* 1T-Sc2CCl2 (P-3m1), sheet, 2 layers: rVV10 cleavage energy 0.32 J/m²
* β-GaSe, atomically thin sheet, 3 layers: HSE06@PBE ionization potential 5.69 eV [observed: GaSe (P-6m2): ionisation energy = 5.4 eV (ultraviolet photoemission in ultrahigh vacuum)]
* Ge3 Sn4 (C2/m, No. 12), (001) face, 12.1 Å film: DFT (PBEsol) surface energy 0.41 J/m²
* Ge4 Mo3 Si4 W1 (P4mm, No. 99): DFT (PBE) density of states within about 0.4 eV of the Fermi level 0.200 states/eV per atom
* YInO3 (R32), neutral Y vacancy, 30-atom cell: TPSS net spin moment of the cell 3 μB, largest spin moment on one atom 0.622 μB
* tetragonal MoB: DFT (PBEsol) density of states within about 0.4 eV of the Fermi level 0.363 states/eV per atom
* TaSi3C4 (P3m1), (11-20) surface, 4.7 Å film: DFT (PBEsol) density of states within about 0.2 eV of the Fermi level 0.120 states/eV per atom
* hexagonal Li3Sb (P63/mmc, No. 194), neutral lithium-on-antimony antisite defect, 24-atom cell: DFT (PBEsol) mean outward shift of the defect site's first shell of neighbours 0.086 Å, largest shift of a host atom 0.165 Å